When PdRh2Sb (space group I4/mmm) is calculated with PET-MAD-S 1.6 (machine-learned potential), the volume per atom is 15.4 Å3/atom.
We ran SevenNet-l3i5 (machine-learned potential) on Hf2Ta3VC6 (space group P-3m1) and found that its volume per atom is 11.3 Å3/atom.
We ran r2SCAN-L on ordered Ga0.875Al0.125 (space group Fm-3m) and found that its volume per atom is 18.0 Å3/atom.
When YCsS2 (space group R-3m) is calculated with r2SCAN meta-GGA, the volume per atom is 29.2 Å3/atom.
We ran HSE06 hybrid DFT on Zn2Au2CaBa (space group C2/m) and found that its volume per atom is 25.4 Å3/atom.
We ran DFT (PBEsol) on Pd2GaSi (space group P4/mmm) and found that its volume per atom is 14.1 Å3/atom.
We ran AM05 on CdSiPBi (space group I212121) (+1.2% strain applied along the [010] axis) and found that its volume per atom is 26.4 Å3/atom.
When PdMoTi2 (space group P4/mmm) is calculated with LAK, the volume per atom is 16.4 Å3/atom.
We ran HSEsol on CdNaRbF6 (space group P312) and found that its volume per atom is 18.7 Å3/atom.
We ran TM on Ga2PdCuTi2 (space group P-6m2) and found that its volume per atom is 14.6 Å3/atom.
When Co2PtSc (space group P4/mmm) (under 10 GPa pressure) is calculated with HSE06 hybrid DFT, the volume per atom is 13.7 Å3/atom.
When CsHO (space group Cmc21) (+3% equibiaxial strain in (001)) is calculated with HSE06 hybrid DFT, the volume per atom is 20.1 Å3/atom.
When MgCdZn2O4 (space group I-4m2) is calculated with MACE-MPA-0 (machine-learned potential), the volume per atom is 11.0 Å3/atom.
We ran r2SCAN meta-GGA on NiGe (space group P213) and found that its volume per atom is 12.7 Å3/atom. Experimentally, NiGe (Pnma) has a volume of 13.40 Å³/atom (diffraction).
When zinc-blende BP (space group F-43m) (-2% uniaxial strain along [110]) is calculated with r2SCAN meta-GGA, the volume per atom is 11.5 Å3/atom. When unstrained BP (F-43m) is measured, the volume is 11.77 Å³/atom (diffraction).
When gallium antimonide (GaSb) (space group P42/mnm) is calculated with HISS, the volume per atom is 29.9 Å3/atom.